r²SCAN run on ZnCuPtSr [R3m, no. 160] finished: electrical resistivity at 300 K = 13.1 μΩ cm
HSE06 run on thortveitite-type indium germanate [C2/m, no. 12], +0.5% biaxial strain in the (001) plane finished: calculated Eg = 3.85 eV [lab value: unstrained In2Ge2O7 (C2/m): band gap = 4.43 eV]
RS-DDH run on delta-gallium(II) selenide, -2% uniaxial strain along [11-20] finished: calculated lowest direct band-gap energy E_dir = 2.093 eV [lab value: GaSe (P63mc): band gap = 3.5 eV (film, 1 layer, 77 K, scanning tunnelling spectroscopy)]
mBEEF run on HfSiO4 [I-4m2] finished: ΔHf = -3.19 eV atom⁻¹ [lab value: HfSiO4 (I41/amd): formation enthalpy = -2050 kJ/mol (powder, 298 K, drop solution calorimetry)]
SG4 run on In6N3PAs2 [P31m, no. 157] finished: ΔHf = 0.17 eV atom⁻¹
HSE06 run on LaCuO2 [R-3m, no. 166] finished: calculated lowest direct band-gap energy E_dir = 3.796 eV
PET-MAD-S 1.6 (machine-learned potential) run on Fr4AuBr3 [Cmmm] finished: lowest ω_opt(Γ) (< 0 if imaginary) = 10.24 cm-1
EAM (force field) run on Mo8W [I4/mmm, no. 139], +2.4% biaxial strain in the (100) plane finished: lowest ω_opt(Γ) (< 0 if imaginary) = 116.1 cm-1
HSE06 run on NaTlFe2Te4 [C2] finished: total magnetic moment per atom = 0.00 μB/atom
DD-r2SCANH run on KNbO3 (potassium niobium oxide) [P4mm, no. 99], -1% uniaxial strain along [001] finished: calculated Eg = 3.48 eV
r²SCAN run on ordered ScTe0.5Se0.5 [P-6m2, no. 187] finished: electrical resistivity at 300 K = 51.2 μΩ cm
GGA-PBEsol run on AgV5 [Cmmm, no. 65] finished: lowest ω_opt(Γ) (< 0 if imaginary) = 116.6 cm-1